First-principles data

Compound & Symmetry & System & Functional & Remark & ω$_{max}$(Γ) [cm-1] & observed \\
\hline
cubic YLu$_3$Ni$_4$Sb$_4$ & P$\bar{4}$3m & pressurized to 12 GPa & r²SCAN & without LO-TO splitting & 255 & - \\
Sb$_2$SeTe$_2$ & - & free-standing 2D crystal, in-plane strain: +1.5%, biaxial & PET-OMat-S (machine-learned potential) & without LO-TO splitting & 166 & - \\
rhombohedral AuAgO$_8$Br$_2$ & R3m & - & MACE-MPA-0+D3(BJ) (machine-learned potential) & without LO-TO splitting & 790 & - \\
2H-SnS$_2$ & P$\bar{3}$m1 & -3% uniaxial deformation along [11$\bar{2}$0], cell otherwise fixed & PBE+D3(BJ) & without LO-TO splitting & 343 & unstrained SnS2 (P-3m1): highest zone-centre phonon 339 cm⁻¹ (single crystal, room-temperature far-infrared reflectivity) \\